DFT results

Calculations on monoclinic SrHI3O9 [P21/c] with revTPSS yield a formation energy per atom of -0.84 eV per atom.
With DFT (LDA), we obtain for rock-salt TmTe (4f electrons treated as valence) a formation energy per atom of -1.59 eV per atom.
Experimentally, Fe2O3 (R-3c) has a formation enthalpy of -824.2 kJ/mol (haematite, 298.15 K). With DFT (r2SCAN), we obtain for alpha-Fe2O3 [R-3c] a formation energy per atom of -1.69 eV per atom.
With r2SCAN+D3, we obtain for KLuW2O8 [C2/c] a formation energy per atom of -2.78 eV per atom.
When CuH (P63mc) is measured, the formation enthalpy is 5.1 kcal/mol (298 K). With rVV10, we obtain for wurtzite CuH a formation energy per atom of 0.15 eV per atom.
Measurements on AgGaSe2 (I-42d) find a formation enthalpy of -239.4 kJ/mol (298 K, EMF). Calculations on chalcopyrite AgGaSe2 with revPBE yield a formation energy per atom of -0.44 eV per atom.
Experimentally, La2Zr2O7 (Fd-3m) has a formation enthalpy of -4102 kJ/mol (powder, 298 K, high-temperature oxide melt drop solution calorimetry). Calculations on La2Zr2O7 pyrochlore with revTPSS yield a formation energy per atom of -3.52 eV per atom.
As measured, CuS (P63/mmc) has a formation enthalpy of -53.1 kJ/mol (298 K). With DFT (PBEsol), we obtain for covellite CuS [P63/mmc] a formation energy per atom of -0.23 eV per atom.
In the lab, PdAl (phase not stated) shows a formation enthalpy of -39 kcal/mol (298 K). With MS2, we obtain for CsCl-type PdAl a formation energy per atom of -0.90 eV per atom.
Calculations on HfB2O5 [P21/c] with revTPSS yield a formation energy per atom of -2.83 eV per atom.
With DFT (r2SCAN), we obtain for hexagonal CsMnBr3 [P63/mmc] a formation energy per atom of -1.63 eV per atom.
When KClO3 (P21/m) is measured, the formation enthalpy is -397.7 kJ/mol (298.15 K, National Bureau of Standards evaluation of thermochemical measurements). With MS2, we obtain for monoclinic KClO3 [P21/m] a formation energy per atom of -0.70 eV per atom.
With r2SCAN-L, we obtain for Cs2AgBiCl6 double perovskite a formation energy per atom of -1.55 eV per atom.
With BEEF-vdW, with its ensemble's spread, we obtain for CeSi [Pnma] a formation energy per atom of -0.67 eV per atom.
Calculations on LuNi2B2C [I4/mmm] with revPBE+D3 yield a formation energy per atom of -0.52 eV per atom.
In experiments on ZnS (F-43m), the formation enthalpy is -206.1 kJ/mol, or -1.068 eV/atom. With r2SCAN0, we obtain for zinc-blende ZnS [F-43m] a formation energy per atom of -1.09 eV per atom.
In the lab, LiH (Fm-3m) shows a formation enthalpy of -90.66 kJ/mol (298 K, heats of hydrolysis of LiH and Li in a closed bomb calorimeter). With MACE-MPA-0 (a learned potential that was trained on PBE), at its own relaxed structure and not DFT's, we obtain for LiH [Fm-3m] a formation energy per atom of -0.41 eV per atom.
Calculations on RbOs2O6 [Fd-3m] with DFT (r2SCAN) yield a formation energy per atom of -1.34 eV per atom.
With DFT (LDA), we obtain for orthorhombic Rb2AgVS4 [Fddd] a formation energy per atom of -0.99 eV per atom.
Calculations on tetragonal BaMn2Sb2 [I4/mmm] with vdW-DF-cx yield a formation energy per atom of -0.41 eV per atom.
Calculations on C1b MnNiSb with HSEsol yield a formation energy per atom of -0.48 eV per atom.
In the lab, Tl2Te3 (C2/c) shows a formation enthalpy of -90.2 kJ/mol, or -0.187 eV per atom (at 298 K, by electromotive force measurements). Calculations on monoclinic Tl2Te3 [Cc] with vdW-DF3-opt2 yield a formation energy per atom of -0.14 eV per atom.
In the lab, Fe2P (P-62m) shows a formation enthalpy of -38.3 kcal/mol (298 K). With BEEF-vdW, we obtain for hexagonal Fe2P [P-62m] a formation energy per atom of -0.40 eV per atom.
When SbTeI (C2/m) is measured, the formation enthalpy is -55.9 kJ/mol (at 298 K, by electromotive force measurements). Calculations on monoclinic SbTeI [C2/m] with r2SCAN+rVV10 yield a formation energy per atom of -0.26 eV per atom.